V2MgO4 (Cmcm), magnetic moments reversed on every other (010) plane / hybrid DFT (HSE06) / largest spin moment on one atom: 1.594 μB [lab value: V2MgO4 (tetragonally distorted spinel, I-4m2): ordered moment = 0.47 μB (for V, neutron diffraction)]
CuSnGeO5 (C2/c), on the lattice of CdSnGeO5 / hybrid DFT (HSE06) / largest spin moment on one atom: 0.762 μB
Cu2UBa2S5 (C2/m) / DFT (PBEsol) / largest spin moment on one atom: 1.739 μB
Bi2FeF8 (C2/m), ε_biax = +1.5% in the (001) plane / DFT (PBEsol) / largest spin moment on one atom: 3.436 μB / energy relative to the unstrained cell: 2.052 meV/atom / mean in-plane stress, positive in tension: 1.489 GPa
MnScCsI6 (P312) / MGGAC / largest spin moment on one atom: 4.516 μB
PtMnO4 (C2/m) / PBE0 / largest spin moment on one atom: 3.105 μB
Sn2Pd2Nd (I4/mmm), -1% strain applied along the [100] axis / PBEsol+SOC / largest spin moment on one atom: 3.130 μB / largest orbital moment on one atom, in size: 2.743 μB
PuSi (F-43m) / HISS (remark: not the ground state) / largest spin moment on one atom: 4.157 μB / energy relative to the Pnma structure: 1773 meV/atom
PbMnCdF6 (P312) / TPSSh / largest spin moment on one atom: 4.625 μB
MnCaBaO4 (I4mm), +1.5% strain applied along the [001] axis / vdW-DF / largest spin moment on one atom: 2.546 μB
CrLiS2 (P-3m1), keeping the LiCrSe2 lattice / r2SCAN0 / largest spin moment on one atom: 3.178 μB [lab value: unstrained CrLiS2 (P-3m1): ordered moment = 2.26 μB (powder, for Cr, neutron diffraction)]
MnI3 (P63/mcm), up-down-up-down spin configuration / r2SCAN+rVV10 / largest spin moment on one atom: 4.045 μB / energy relative to the parallel start: 55.69 meV per Mn atom
rhombohedral BiFeO3 (R3c), +6.75% shear strain between [1-100] and [0001] / DFT (PBEsol) / largest spin moment on one atom: 3.597 μB / energy relative to the unstrained cell: 6.077 meV/atom / shear stress: 2.260 GPa [lab value: unstrained BiFeO3 (rhombohedrally distorted perovskite, R3c): ordered moment = 4.11 μB (single crystal, for Fe)]
MnCs2F5 (P4/mmm), ε_biax = +0.5% in the (001) plane / B1WC (remark: not the ground state) / largest spin moment on one atom: 3.728 μB
CoAg2I4 (P-42m), parallel magnetic moments / rVV10 / largest spin moment on one atom: 2.283 μB
Ho2CN2O2 (P-3m1), at 10 GPa / CAM-B3LYP / largest spin moment on one atom: 3.928 μB
Mn2PbCl6 (P-31m), +1% strain applied along the [0001] axis / DFT-LDA / largest spin moment on one atom: 4.255 μB / magnetocrystalline anisotropy (positive for an easy axis): -0.050 meV/atom / magnetocrystalline anisotropy per volume (positive for an easy axis): -0.326 MJ/m³ / orbital moment of the most magnetic element: 0.009 μB
BaPuO3 (Pm-3m) / HISS / largest spin moment on one atom: 3.557 μB
NiInLi2F8 (Cmmm) / rev-vdW-DF2 / largest spin moment on one atom: 0.797 μB
BaCuSnF6 (C2) / DFT (PBEsol) / largest spin moment on one atom: 0.682 μB
HNiOCl (Cm), ↑↑↓ spin order / PBEsol+SOC / largest spin moment on one atom: 1.470 μB / largest orbital moment on one atom, in size: 0.130 μB / energy relative to the parallel start: -12.14 meV per Ni atom
RbFeO6I (P312) / HLE17 / largest spin moment on one atom: 2.021 μB
V2MgO5 (Cmcm) / TASK / largest spin moment on one atom: 1.137 μB
SnFe3 (P63/mmc), +1% strain along the [1-100] axis, no transverse cell relaxation / HISS (remark: doubtful: the cells may be in different spin or electronic states, so their differences needn't come from the stated change) / largest spin moment on one atom: 3.018 μB [lab value: unstrained SnFe3 (D0_19, P63/mmc): ordered moment = 2.27 μB (for Fe, 77 K)]
TiAl2MnO6 (R3) / r2SCAN+rVV10 (remark: not the ground state) / largest spin moment on one atom: 4.205 μB
HgNdPO (R-3m) / BEEF-vdW / largest spin moment on one atom: 2.982 μB
VMgO3 (Cmcm), ε_biax = +0.8% in the (100) plane / vdW-DF2 / largest spin moment on one atom: 0.968 μB
Y3Ni2MnAl3 (P-62m), spins up-up-down / LDA (VWN) / largest spin moment on one atom: 2.364 μB
Mn2SeTe (P3m1) / r2SCAN+rVV10 (remark: not the ground state) / largest spin moment on one atom: 4.585 μB
CaInVF6 (P312), +2% uniaxial strain along [0001] / LDA+U / largest spin moment on one atom: 1.842 μB
fergusonite NbGdO4, ε_biax = +2% in the (001) plane / PBEsol+U+SOC / largest spin moment on one atom: 6.808 μB / largest orbital moment on one atom, in size: 0.008 μB
MnNaO2 (P-1), keeping the AgMnO2 lattice / DFT (r2SCAN) / largest spin moment on one atom: 3.657 μB [lab value: unstrained MnNaO2 (P-1): ordered moment = 2.92 μB (for Mn, neutron powder diffraction)]